[r2SCAN+rVV10] C₁₂H₈Ca₂O₆ (P2₁/c, no. 14): shear modulus μ = 16.3 GPa, Young modulus = 42.7 GPa, Poisson's ratio (μ) = 0.31, volumetric mass density = 1.97 g cm⁻³, hydrostatic bulk modulus = 30.5 GPa, universal anisotropy factor AU = 3.0
[r2SCAN meta-GGA] NiSc₂Si (P2₁/m, no. 11): shear modulus μ = 56.1 GPa, Young modulus = 142 GPa, Poisson's ratio (μ) = 0.26, volumetric mass density = 4.19 g cm⁻³, hydrostatic bulk modulus = 98.3 GPa, universal anisotropy factor AU = 0.84
[r2SCAN+rVV10] Sn₃Ag₂Se₈ (C2/m, no. 12): shear modulus μ = 15.1 GPa, Young modulus = 41.1 GPa, Poisson's ratio (μ) = 0.36, volumetric mass density = 6.00 g cm⁻³, hydrostatic bulk modulus = 46.5 GPa, universal anisotropy factor AU = 3.4
[r2SCAN meta-GGA] Bi₃Ga₂Au₄ (C2/m, no. 12): shear modulus μ = 15.8 GPa, Young modulus = 44.1 GPa, Poisson's ratio (μ) = 0.39, volumetric mass density = 12.7 g cm⁻³, hydrostatic bulk modulus = 67.6 GPa, universal anisotropy factor AU = 4.4
[r2SCAN meta-GGA] ZrSc₂O (Cmmm, no. 65): shear modulus μ = 59.2 GPa, Young modulus = 149 GPa, Poisson's ratio (μ) = 0.26, volumetric mass density = 4.65 g cm⁻³, hydrostatic bulk modulus = 101 GPa, universal anisotropy factor AU = 0.65
[r2SCAN meta-GGA] SrCa₂P₂O₈ (R3̄m, no. 166): shear modulus μ = 45.7 GPa, Young modulus = 120 GPa, Poisson's ratio (μ) = 0.31, volumetric mass density = 3.88 g cm⁻³, hydrostatic bulk modulus = 106 GPa, universal anisotropy factor AU = 0.65
[r2SCAN meta-GGA] NiMnAs₄ (P2/m, no. 10): shear modulus μ = 53.8 GPa, Young modulus = 132 GPa, Poisson's ratio (μ) = 0.23, volumetric mass density = 6.65 g cm⁻³, hydrostatic bulk modulus = 74.4 GPa, universal anisotropy factor AU = 2.2
[r2SCAN meta-GGA] GaAu₂MgBa (I4̄m2, no. 119): shear modulus μ = 15.0 GPa, Young modulus = 41.3 GPa, Poisson's ratio (μ) = 0.38, volumetric mass density = 8.65 g cm⁻³, hydrostatic bulk modulus = 55.7 GPa, universal anisotropy factor AU = 1.3
[r2SCAN meta-GGA] Al₃Ga₂CuY₃ (P6̄2m, no. 189): shear modulus μ = 59.2 GPa, Young modulus = 144 GPa, Poisson's ratio (μ) = 0.22, volumetric mass density = 5.14 g cm⁻³, hydrostatic bulk modulus = 85.7 GPa, universal anisotropy factor AU = 0.61
[r2SCAN meta-GGA] SrNiIrB2 (I-4m2): shear modulus μ = 71.3 GPa, Young modulus = 174 GPa, Poisson's ratio (μ) = 0.22, volumetric mass density = 8.02 g cm⁻³, hydrostatic bulk modulus = 98.2 GPa, universal anisotropy factor AU = 0.86
[r2SCAN meta-GGA] RhFe₆V (P4/mmm, no. 123): shear modulus μ = 90.8 GPa, Young modulus = 233 GPa, Poisson's ratio (μ) = 0.28, volumetric mass density = 8.21 g cm⁻³, hydrostatic bulk modulus = 179 GPa, universal anisotropy factor AU = 0.30
[r2SCAN meta-GGA] GaIn₂Pt₉ (P4/mmm, no. 123): shear modulus μ = 70.1 GPa, Young modulus = 190 GPa, Poisson's ratio (μ) = 0.36, volumetric mass density = 18 g cm⁻³, hydrostatic bulk modulus = 226 GPa, universal anisotropy factor AU = 0.34
[r2SCAN+U+rVV10] CuMn2O6 (P-31m): shear modulus μ = 39.5 GPa, Young modulus = 101 GPa, Poisson's ratio (μ) = 0.27, volumetric mass density = 4.81 g cm⁻³, hydrostatic bulk modulus = 41.6 GPa, universal anisotropy factor AU = 11
[r2SCAN meta-GGA] rhodium(III) sulfide (Pbcn, no. 60): shear modulus μ = 87.2 GPa, Young modulus = 222 GPa, Poisson's ratio (μ) = 0.27, volumetric mass density = 6.37 g cm⁻³, hydrostatic bulk modulus = 160 GPa, universal anisotropy factor AU = 0.27; vs measured: density = 6.4 g/cm³ (orthorhombic)
[r2SCAN meta-GGA] RuMnNbGe (F4̄3m, no. 216): shear modulus μ = 111 GPa, Young modulus = 290 GPa, Poisson's ratio (μ) = 0.30, volumetric mass density = 9.68 g cm⁻³, hydrostatic bulk modulus = 247 GPa, universal anisotropy factor AU = 0.01
[r2SCAN meta-GGA] InPS₄ (I4̄, no. 82): shear modulus μ = 13.1 GPa, Young modulus = 32.9 GPa, Poisson's ratio (μ) = 0.25, volumetric mass density = 3.04 g cm⁻³, hydrostatic bulk modulus = 21.5 GPa, universal anisotropy factor AU = 1.7; vs measured: density = 3.177 g/cm³ (tetragonal, calculated from X-ray cell)
[r2SCAN+rVV10] C₄H₆ON₂S₂ (P1̄, no. 2): shear modulus μ = 3.8 GPa, Young modulus = 10.2 GPa, Poisson's ratio (μ) = 0.35, volumetric mass density = 1.61 g cm⁻³, hydrostatic bulk modulus = 10.7 GPa, universal anisotropy factor AU = 8.3
[r2SCAN+rVV10] SnMnSr₂Se₅ (Cmc2₁, no. 36): shear modulus μ = 18.5 GPa, Young modulus = 47.9 GPa, Poisson's ratio (μ) = 0.30, volumetric mass density = 5.17 g cm⁻³, hydrostatic bulk modulus = 37.6 GPa, universal anisotropy factor AU = 0.86
[r2SCAN meta-GGA] Au₂CaBa₂ (P4/mbm, no. 127): shear modulus μ = 11.6 GPa, Young modulus = 30.7 GPa, Poisson's ratio (μ) = 0.33, volumetric mass density = 6.84 g cm⁻³, hydrostatic bulk modulus = 29.3 GPa, universal anisotropy factor AU = 0.53
[r2SCAN meta-GGA] Ca₈PN₄ (F4̄3m, no. 216): shear modulus μ = 11.8 GPa, Young modulus = 32.9 GPa, Poisson's ratio (μ) = 0.40, volumetric mass density = 2.31 g cm⁻³, hydrostatic bulk modulus = 52.3 GPa, universal anisotropy factor AU = 3.4
[r2SCAN meta-GGA] AlPrGe (I4₁md, no. 109): shear modulus μ = 57.4 GPa, Young modulus = 139 GPa, Poisson's ratio (μ) = 0.21, volumetric mass density = 5.87 g cm⁻³, hydrostatic bulk modulus = 79.9 GPa, universal anisotropy factor AU = 0.21; vs measured: bulk modulus = 81.4 GPa (synchrotron powder XRD in a diamond anvil cell)
[r2SCAN meta-GGA] Ca₂TeF₂ (I4/mmm, no. 139): shear modulus μ = 31.4 GPa, Young modulus = 80.1 GPa, Poisson's ratio (μ) = 0.28, volumetric mass density = 4.18 g cm⁻³, hydrostatic bulk modulus = 59.3 GPa, universal anisotropy factor AU = 0.51
[r2SCAN+rVV10] C₁₁H₁₁N₃O₄ (P1̄, no. 2): shear modulus μ = 8.7 GPa, Young modulus = 22.3 GPa, Poisson's ratio (μ) = 0.29, volumetric mass density = 1.65 g cm⁻³, hydrostatic bulk modulus = 15.8 GPa, universal anisotropy factor AU = 5.6
[r2SCAN meta-GGA] Ti₂ZrScN₄ (P2/m, no. 10): shear modulus μ = 180 GPa, Young modulus = 439 GPa, Poisson's ratio (μ) = 0.22, volumetric mass density = 5.66 g cm⁻³, hydrostatic bulk modulus = 263 GPa, universal anisotropy factor AU = 0.06